C6H6O4 (P21): theory against experiment

### Volume
| source | value | notes |
|---|---|---|
| experiment | 9.73 Å³/atom | 173 K, diffraction |
| r2SCAN+D3(BJ)-ATM | 9.272 Å³/atom | calculated |
| SevenNet-0+D3(BJ) (machine-learned potential) | 9.533 Å³/atom | calculated |
| rVV10 | 9.161 Å³/atom | calculated |
| HSE06+D3 | 9.494 Å³/atom | calculated |
| r2SCAN+D3(BJ) | 9.143 Å³/atom | calculated |